Calculated properties

crystal; symmetry; system; theory; remark; result; measured
TiPt₇; I4/mmm; -; r²SCAN; -; magnetic moment 0.0 μB per atom; -
Ba3Ta4O12; Im-3m; -; r²SCAN; -; formation energy -3.2 eV per atom; -
SeO2; P42/mbc; -; r2SCAN+rVV10; -; "density 4.24 g/cm³; energy above competing phases -198 meV/atom; cohesive energy 3.55 eV/atom"; density = 4.161 g/cm³ (downeyite, X-ray)
LaOI; P4/nmm; -; r²SCAN; -; "shear modulus 17 GPa; Young's modulus 41 GPa"; -
yttrium dialuminide; Fd-3m; -; r²SCAN; -; mean energy of a set of vacancies 1.80 eV; -
AgCuWTe₄; I222; -; HSE; -; "calculated least direct gap 1.27 eV; calculated band gap with spin-orbit coupling 0.89 eV"; -
Ac₂MgGeO₆; Cmc2₁; (110)-oriented surface; r²SCAN; -; surface energy 0.8 J/m²; -
hexaindium heptasulfide; P2₁/m; -; the study of doping limits (r2SCAN, against HSE06's band edges); -; n-type doping limit below the conduction-band bottom 0.60 eV; -
Ag₂SnCl₆; R-3; -; r2SCAN+rVV10; -; calculated band gap 2.2 eV; -
LiBa₃LuSi₂N₆; Cc; -; r²SCAN; -; volume 17 Å³ per atom; -
Nb₂N₃; Pnma; (013)-oriented surface; DFT-LDA; -; surface energy 2.0 J/m²; -
Y₅Co₄Al₃; Pmc2₁; -; r²SCAN; -; "largest atomic moment 1.46 μB; magnetisation 0.00 T; size of the spin polarisation at Fermi level 0.00 %; lead of parallel spins over the best other order -56.6 meV per magnetic atom"; -
TbBi₂O₄Cl; P4/mmm; -; HSE; 4f moments left out; magnetic moment 0.0 μB per atom; -
TlBiTiO₄; P2₁/c; -; r²SCAN; -; magnetic moment 0.0 μB per atom; -
Ti₂TaAl; I4/mmm; -; r²SCAN; -; formation energy -0.2 eV per atom; -
Rb₂ScCuP₂; P-4m2; -; r2SCAN+rVV10; -; magnetic moment 0.0 μB per atom; -
Sc₃Hf₂TiC₄; C2/m; -; r²SCAN; -; volume 15 Å³ per atom; -
β-K2SO4-type barium orthosilicate; -; Hᵢ; r2SCAN, against HSE06's band edges; -; "defect's donor level, below the conduction-band bottom 2.18 eV; defect's acceptor level, above the valence-band top 4.24 eV; defect's deepest level, from the nearer band edge 2.18 eV; formation energy of interstitial H⁺ at the valence-band top, from H2 gas -1.97 eV"; -
RuPdZnTe; P-4m2; -; r²SCAN; -; "density 8.41 g/cm³; energy above competing phases 268 meV/atom; cohesive energy 3.71 eV/atom; states at Fermi level 0.44 per eV per atom"; -
Mg2CdZn2S5; I-4m2; -; DD-r2SCANH with spin-orbit coupling; -; calculated band gap 4.1 eV; -
zinc nitride fluoride; Pna2₁; -; HSE; -; formation energy -0.9 eV per atom; -
mitrofanovite Pt₃Te₄; -; -; r2SCAN+rVV10; -; "density 10.97 g/cm³; energy above competing phases -6 meV/atom; cohesive energy 4.46 eV/atom; states at Fermi level 0.29 per eV per atom"; -
KGaSi2Te6; I4/mcm; -; GGA-PBEsol; -; "shear modulus 7 GPa; Young's modulus 18 GPa"; -
NaMg₂AlB₄; P6₃/mmc; -; r²SCAN; -; volume 13 Å³ per atom; -
CePt₃; Pm-3m; -; GGA-PBEsol; -; volume 17 Å³ per atom; -
mercury indium selenide; Fd-3m; -; r2SCANh; -; calculated band gap 0.5 eV; HgIn2Se4 (I-4): band gap = 1.45 eV
Cs₂NaGdH₄F₂; Imm2; -; r2SCAN+rVV10; -; volume 19 Å³ per atom; -
Ta₆Au₃N₂; C2/m; -; r²SCAN; -; volume 15 Å³ per atom; -
Cs₃Li₂GeAsP₂; P-1; (001)-oriented surface, against: water; band alignment (HSE06, as a correction to r2SCAN+rVV10); -; "margin for making hydrogen at pH 7 by HSE06 4.15 eV; margin for making oxygen at pH 7 by HSE06 -3.64 eV; limiting margin for splitting neutral water by HSE06 -3.64 eV"; -
WSi; P2₁3; -; a learned potential, on a structure that the potential relaxed and DFT didn't; -; "volume by a learned potential, on a structure that it relaxed and DFT didn't 14.28 Å³ per atom; formation energy by a learned potential, on a structure that it relaxed and DFT didn't -0.164 eV per atom; energy above rivals by a learned potential, on a structure that it relaxed and DFT didn't 61 meV per atom"; -
Zn₂SiS₄; C2; -; r²SCAN; -; "density 3.30 g/cm³; energy above competing phases 53 meV/atom; cohesive energy 3.61 eV/atom"; -
Sc₃C₂; P3m1; -; r²SCAN; -; bulk modulus 98 GPa; -